| crystal | symmetry | system | method | remark | result | measured |
|---|---|---|---|---|---|---|
| C3Hf5N3Ti | P3m1 | O replacing C (site 1 of 3), 1 in 9 | HSE06 | - | density of states within about 0.4 eV of the Fermi level 0.224 states/eV per atom | - |
| (100) Cu3Pt4Sn surface | I4/mmm | 6.0 Å film | r2SCAN | - | mean distance to the nearest neighbour 2.618 Å; distance between the film's outermost nuclei 4.458 Å; shortest distance between two atoms 2.572 Å | - |
| tellurium(VI) oxide | R-3c | - | vdW-DF-cx | - | calculated widest gap near the Fermi level 1.478 eV; calculated gap between filled and empty levels 1.478 eV | band gap = 3.1 eV (reanalysis of a published diffuse reflectance spectrum) |
| Co2Pd2PtMn4 | C2/m | - | MACE-MPA-0 (machine-learned potential) | - | shear modulus (Hill average) 61.39 GPa; Young's modulus (Hill average) 158.2 GPa; highest zone-centre vibration of the computed cell 215.3 cm⁻¹; energy of mixing from Co2Pd3Mn4 and Co2Pt3Mn4 in the C2/m structure -6.157 meV/atom; Poisson's ratio (Hill average) 0.289; longitudinal speed of sound in a polycrystal 4.558 km/s | - |
| Sr6S5Se | C2/m | - | r2SCAN | - | hole mass (harmonic mean over directions) 0.547 m_e | - |
| LiScI4 | C2/m | Se substituting for I (next to 1 Li and 2 Sc), 1 in 24 | rVV10 | - | substitution energy 1.6 eV | - |
| (101) Mg2Pt surface | I4/mcm | 18.9 Å film | PBEsol | - | work function 3.9 eV | - |
| ordered Sr1.5Ca0.5ScAg4Ge3 | Fmm2 | - | PET-MAD-S 1.6 (machine-learned potential) | - | transverse speed of sound in a polycrystal 2.008 km/s; elastic Debye temperature 238.9 K | - |
| F6MoZn | C2/m | 2D slab, 1 layer | rVV10 | - | energy of formation -2.4 eV per atom | - |
| Ag2Al5Ni | R3m | Au replacing Ag (next to 6 Ag and 6 Al), 1 in 8 | OFR2 | doubtful: it includes the strain energy of another functional's geometry | substitution energy -0.5 eV | - |
| stishovite (silicon(IV) oxide) | P42/mnm | (101) face, 9.0 Å film | HSEsol | - | calculated smallest direct gap 6.081 eV | bulk SiO2 (P42/mnm): optical gap = 8.75 eV (single crystal, 290 K, optical absorption threshold) |
| AgCl3Mg | R-3 | neutral vacancy on the Cl sublattice, 40-atom cell | TM | - | calculated widest gap near the Fermi level 1.554 eV; calculated gap between filled and empty levels 0.232 eV | - |
| Sc4S | R-3m | (10-11) surface, 11.7 Å film | r2SCAN | - | surface energy 1.1 J/m² | - |
| CO2Zr6 | - | (10-10) slab, about 15 Å thick (on the ordered crystal's own axes), with N for the outermost O | PBEsol | - | work function 3.2 eV | - |
| ordered V3Sn0.25Ge0.75 | Pmmm | Al replacing Ge (site 2 of 2), 1 in 6 | HSE06 | doubtful: the cell isn't fully relaxed | substitution energy 0.9 eV | - |
| Ti3PdNi2 | P4/mmm | (101) surface, 10.8 Å film | r2SCAN | - | mean distance to the nearest neighbour 2.507 Å; distance between the film's outermost nuclei 10.03 Å; shortest distance between two atoms 2.412 Å | - |
| (11-20) BCNa surface | P63/mmc | 5.6 Å film | r2SCAN | - | calculated smallest direct gap 1.217 eV | - |
| (100) Co4IrRh2 surface | C2/m | 8.5 Å film | PBEsol | - | net moment 1.2 μB per atom | - |
| BaS3Sn | C2/m | - | WC | - | mean electron mass 0.32 electron masses | - |
| (110) orthorhombic ruthenium diboride surface | - | 4.9 Å film | LDA | doubtful: it includes the strain energy of another functional's geometry | surface energy 2.6 J/m² | - |
| (010) Ca2FeO6Re surface | P21/c | 5.5 Å film | vdW-DF2 | - | ionization potential 4.9 eV | - |
| Ta2NbW13 | Amm2 | - | PBEsol | - | density of states within about 0.4 eV of the Fermi level 0.415 states/eV per atom; energy of mixing from Ta3W13 and Nb3W13 in the Amm2 structure -1.778 meV/atom | - |
| AlFeGe | I4mm | As replacing Ge, 1 in 9 | LDA | - | density of states within about 0.4 eV of the Fermi level 0.426 states/eV per atom; spin polarisation near the Fermi level -0.83 %; net spin moment of the cell 9.596 μB; largest spin moment on one atom 1.194 μB | - |
| (100) CdO2Sn surface | P21/m | 11.9 Å film | PBEsol | - | calculated smallest direct gap 1.349 eV | - |